Computed values

Y₃ScIn₂N₆ (Pmmm) (biaxially strained by +2% in the (001) plane) was studied in r2SCAN meta-GGA, where its V/N equals 14.0 Å³ per atom.
Within PET-OMat-S (machine-learned potential), MnPb (P2₁3) (remark: not the ground state) is found to have a V/N of 21.4 Å³ per atom.
Within DFT (PBE), Cd₃SeTe₂ (P3m1) is found to have a V/N of 34.0 Å³ per atom.
KYS₂ (R-3m) (pressurized to 3 GPa) was studied in RPBE, where its V/N equals 25.5 Å³ per atom. As measured, KYS2 (R-3m) at ambient pressure has a volume of 25.54 Å³/atom (293 K, diffraction).
C40 CrSi₂ (P6₂22) (+1% uniaxial deformation along [0001]) was studied in SevenNet-0 (machine-learned potential), where its V/N equals 11.9 Å³ per atom. Experimentally, unstrained CrSi2 (P6422) has a volume of 12.02 Å³/atom (diffraction).
Within GFN1-xTB (tight binding), 14H-SiC (P3m1) (-1.2% biaxial strain in the (0001) plane) is found to have a V/N of 11.1 Å³ per atom. As measured, unstrained SiC (P3m1) has a volume of 10.35 Å³/atom (diffraction).
Within rigid-ion Morse (force field), ZrTiO₄ (P2₁2₁2) (biaxially strained by -1% in the (010) plane) is found to have a V/N of 11.4 Å³ per atom.
Within DFT (PBEsol), Hf₃Si₅C₄Ge₄ (Pm) is found to have a V/N of 14.7 Å³ per atom.
Within DFT (PBE), La₂PbHfO₆ (R-3) (biaxially strained by -1.5% in the (0001) plane) is found to have a V/N of 16.2 Å³ per atom.
Within DFT (PBEsol), GaAlSb₂ (P3m1) is found to have a V/N of 29.0 Å³ per atom.
Within DFT (PBE), ZnPbAl (P4mm) is found to have a V/N of 23.2 Å³ per atom.
AuAgPb₃ (C2) was studied in DFT (PBEsol), where its V/N equals 25.1 Å³ per atom.